Computed values

When Ga3B3N4As2 (P3m1, trigonal) is calculated with optB88-vdW, the average DOS within approximately ±0.4 eV of the Fermi level is 0.258 states/eV per atom.

We ran MACE-MPA-0 (machine-learned potential) on Hg3SiTe (Pmmm, orthorhombic) and found that its formation energy from the elements is 0.17 eV/atom.

We ran DFT (PBEsol) on diamond-cubic Ge (Fd-3m) (at 8 GPa) and found that its calculated band gap is 0.35 eV.

We ran DFT (PBE) on β-MoNi4 (+1% (001) biaxial strain) and found that its cell parameter a is 5.789 Å, its c-axis length is 3.514 Å, its mass density is 9.328 g/cm3, its mean nearest-neighbor separation is 2.535 Å, its shortest center-to-vertex distance in the Ni coordination polyhedron is 2.534 Å and its maximum first-shell Ni–neighbour separation r_max is 2.593 Å. Experimentally, unstrained MoNi4 (I4/m) has a = 5.72, c = 3.564 Å.

When Ga2AlSb3 (P3m1, trigonal) (+2% (10-10) biaxial strain) is calculated with r2SCAN meta-GGA, the calculated smallest direct gap is 0.346 eV.

When BaSnZrNbO6 (P4mm) is calculated with DFT (PBE), the formation energy from the elements is -2.58 eV/atom.

When TiV4Mo (F-43m, cubic) is calculated with DFT (PBE), the average DOS within approximately ±0.2 eV of the Fermi level is 1.356 states/eV per atom.

We ran RPBE on ordered Si0.5Ge0.5O2 (Cmmm, orthorhombic) and found that its calculated smallest direct gap is 2.413 eV.

When wurtzite ZnSe (P63mc, hexagonal) (+1.5% (0001) biaxial strain) is calculated with Stillinger-Weber (force field), the average volume per atom is 23.2 Å³/atom. In the lab, unstrained ZnSe (P63mc) shows a volume of 22.39 Å³/atom (diffraction).

When Pd2Ni2GeSi3 (Pm, monoclinic) (-1.2% (010) biaxial strain) is calculated with DFT (PBE), the cell parameter a is 5.500 Å, the b-axis length is 3.450 Å, the c-axis length is 5.916 Å, the mass density is 7.204 g/cm3, the mean nearest-neighbor separation is 2.378 Å and the shortest center-to-vertex distance in the Si coordination polyhedron is 2.349 Å.

We ran DFT (PBEsol) on a two-dimensional crystal of HfS2 (biaxially strained in plane by +2.25%) and found that its me* is 0.45 mₑ.

When HfCoNiSi2 (I-4m2, tetragonal) is calculated with vdW-DF-cx, the net magnetization is 0.00 μB/atom.

We ran CHGNet 0.3.0+D3(BJ) (machine-learned potential) on γ-CuCl (remark: without LO-TO splitting) and found that its highest-frequency Γ mode without LO–TO splitting is 203 cm-1. Experimentally, it has a highest zone-centre phonon of 166 cm⁻¹ (4.2 K, inelastic neutron scattering).

We ran r2SCAN meta-GGA on Li2TaSbO6 (R3, rhombohedral) ((0001) in-plane biaxial strain of +1%, no out-of-plane cell relaxation) and found that its calculated smallest direct gap is 4.145 eV.

We ran DFT (PBEsol) on CdHgZnS3 (P3m1) (+2.25% shear strain between [1-100] and [11-20]) and found that its strain energy per atom is 0.822 meV/atom and its tangential stress is 0.510 GPa.

When Mn2CoNi (P4/mmm, tetragonal) (applied [100]–[001] shear of +3.6%) is calculated with DFT-LDA, the net magnetization is 2.10 μB/atom.